NaC6H3O5N2·H2O (C2): theory against experiment

Volume: calculated: r²SCAN+rVV10 9.71 Å³/atom | experiment: 10.05 Å³/atom (203 K, diffraction)